compound; space group; system; experimental value; theory; remark; result
WAl; P-6m2; -; -; DFT (LDA); -; "average DOS within approximately ±0.2 eV of the Fermi level 0.621 states/eV per atom; average band velocity magnitude at EF 6.219 10⁵ m/s"
GdGa2AlO6; Cm; on the lattice of InGa2AlO6; -; DFT (PBEsol); -; "⟨dNN⟩ 1.845 Å; ⟨dNN⟩ (Gd site, 6-fold coordination) 2.229 Å"
Ba4InNbO8; C2/m; -; -; MACE-MPA-0 (machine-learned potential); -; lowest optical phonon frequency at Γ (imaginary shown as negative) -153.4 1/cm
ScCu2InO4; P-3m1; -; -; DFT (r2SCAN); -; volume per atom 13.3 Å³/atom
zinc-blende CdTe; F-43m; +0.5% uniaxial strain along [111]; unstrained CdTe (F-43m): volume 34.01 Å³/atom (diffraction); PET-OMAD-S+D3(BJ) (machine-learned potential); -; volume per atom 33.0 Å³/atom
Cd2ZnS3; Imm2; at 3 GPa; -; HSE06@PBE; -; calculated Eg 2.30 eV
V2TaNbO8; Pm; no spin; -; DFT (LDA); -; "lattice parameter a 4.654 Å; lattice constant b 2.876 Å; lattice parameter c 9.384 Å; ρ_calc 6.659 g/cm3; ⟨dNN⟩ 1.925 Å"
Y2NP; R-3m; -0.8% uniaxial strain along [1-100]; -; PET-OMAD-S (machine-learned potential); -; volume per atom 17.8 Å³/atom
CdZnTe2; R3m; -3.6% biaxial strain in the (0001) plane, other dimensions held; -; bond-order (force field); -; lowest optical phonon frequency at Γ (imaginary shown as negative) 60.81 1/cm
Pd2Pt2GeSi; P-6m2; on the lattice of Pd2Ni2GeSi; -; DFT (r2SCAN); -; calculated Eg 0.00 eV
Sc2GeSiO7; Cm; at 8 GPa; -; DFT (PBE); -; volume per atom 11.7 Å³/atom
Nd2MnO4; Fmmm; -; -; DFT (r2SCAN); doubtful: it includes the strain energy of another functional's geometry; E_f -3.06 eV per atom
NbVW2; P2/m; +1.2% uniaxial strain along [010]; -; SevenNet-l3i5 (machine-learned potential); -; "elastic strain energy 1.010 meV atom⁻¹; stress along the uniaxial loading direction (positive for tension) 1.704 GPa"
4H-Ag; P63/mmc; started as P63/mmc; -; PBE+D3(BJ); -; average DOS within approximately ±0.2 eV of the Fermi level 0.267 states/eV per atom
MgCd2Zn3O6; R3; -; -; DFT (PBEsol); -; electron band mass 0.11 m_0
SnGe3Te4; Cm; +1.2% biaxial strain in the (001) plane; -; SCAN; -; volume per atom 28.4 Å³/atom